First-principles data

Al6P4SbAs in C222
functional: r2SCAN
volume: 22.2 Å³ per atom

In8IrCu3 in Pm-3m, P = 1.5 GPa
functional: SevenNet-0 (machine-learned potential)
volume: 21.4 Å³ per atom

VTi3O8 in C222, -0.75% biaxial strain parallel to (100)
functional: PBEsol
volume: 11.1 Å³ per atom

V2NiRh in Cmcm
functional: MACE-MPA-0 (machine-learned potential)
volume: 13.0 Å³ per atom

CuCo2Zr3 in P4/mmm
functional: SevenNet-0 (machine-learned potential)
volume: 16.6 Å³ per atom

C2H4N2S2 in P21/c, at 4 GPa
functional: HSE06+D3(BJ)
volume: 10.1 Å³ per atom

W2SSe3 in P3m1
functional: r²SCAN+D3(BJ)
volume: 19.9 Å³ per atom

TaTiScO6 in P-31c
functional: SevenNet-0 (machine-learned potential)
volume: 11.7 Å³ per atom

9R-barium metasilicate, -1.5% biaxial strain parallel to (0001)
functional: HSE06
volume: 11.4 Å³ per atom

Zn2SSe in P3m1
functional: Stillinger-Weber (force field)
volume: 21.4 Å³ per atom

NbVPd10 in C2/m
functional: PBEsol
volume: 14.5 Å³ per atom

AgZnPO4 in I-4
functional: r2SCAN
volume: 13.5 Å³ per atom
lab value: AgZnPO4 (P21/c): volume = 14.08 Å³/atom (296 K, diffraction)

BaPbIrGe2 in I4mm
functional: vdW-DF2
volume: 27.2 Å³ per atom

Sn6AgCu in R-3
functional: PBEsol
volume: 23.9 Å³ per atom

TaNaI6 in C2/m, -2% biaxial strain parallel to (010)
functional: PET-MAD-S 1.6+D3(BJ) (machine-learned potential)
volume: 36.5 Å³ per atom

Ag6AsPS6 in R3, P = 1.5 GPa
functional: PET-MAD-S 1.6 (machine-learned potential)
volume: 20.6 Å³ per atom

PbCd3S4 in Pm, +1.5% biaxial strain in the (001) plane
functional: PET-OMat-S+D3(BJ) (machine-learned potential)
volume: 26.8 Å³ per atom

Co3Fe3Mn in Fmm2, under uniaxial strain of +2.4% in the [010] direction
functional: PBEsol
volume: 11.0 Å³ per atom

Na2Zn2GeSn in P-6m2
functional: PBEsol
volume: 20.4 Å³ per atom

BiAs3Se6 in P21/m, -0.75% biaxial strain in the (001) plane
functional: PET-MAD-S 1.6 (machine-learned potential)
volume: 27.2 Å³ per atom

NiMoTi2 in Fm-3m
functional: r2SCAN
volume: 14.4 Å³ per atom

CsNa4H5 in R-3m
functional: PBEsol
volume: 16.5 Å³ per atom

Bi3SbTe6 in R-3m, P = 2 GPa
functional: r²SCAN+rVV10
volume: 32.7 Å³ per atom

Al4GaPAs4 in R3m
functional: SCAN
volume: 22.3 Å³ per atom